ordered Al0.5In0.5O [I4mm] | WC | volume 15.0 Å³ per atom
MgHgZn2Se4 [Cm] | OFR2 | volume 24.7 Å³ per atom
TiMnCo2 [P4/mmm] | PBEsol | volume 11.9 Å³ per atom
Zr3Sn [Pmmn] | PBEsol | volume 21.7 Å³ per atom; vs lab value: Zr3Sn (Pm-3n): volume = 22.31 Å³/atom (diffraction)
ScZrRh6 [P4/mmm] | r²SCAN | volume 15.0 Å³ per atom
Hf2Ta2NbC5 [I4/mmm] | SevenNet-l3i5 (machine-learned potential) | volume 11.8 Å³ per atom
IrAgGe2 [Pmn2_1] | MACE-MPA-0 (machine-learned potential) | volume 17.1 Å³ per atom
Mn4Fe3RuNi4Ga4 [P-43m] | LDA | volume 11.3 Å³ per atom
Fe2Co [P-6m2] | r²SCAN | volume 9.9 Å³ per atom
Mg6CoNiAu4 [I4/mmm] | SevenNet-l3i5 (machine-learned potential) | volume 16.9 Å³ per atom
Pd3Sn4 [P-1] | r²SCAN | volume 20.6 Å³ per atom
ordered Rb0.5Li0.5Br [Immm] | PET-OMAD-S (machine-learned potential) | volume 30.6 Å³ per atom; vs lab value: Rb0.5Li0.5Br (Cmcm): volume = 31.56 Å³/atom (diffraction)
CaMg2S3 [P-3m1] | N12 | volume 18.5 Å³ per atom
AgCuAu2Sn2 [Cmme] | PBEsol | volume 18.8 Å³ per atom
YbCr2Si2 [I4/mmm] | PBEsol | volume 14.9 Å³ per atom
Hf3Si2 [P4/mbm] | PBEsol | volume 17.6 Å³ per atom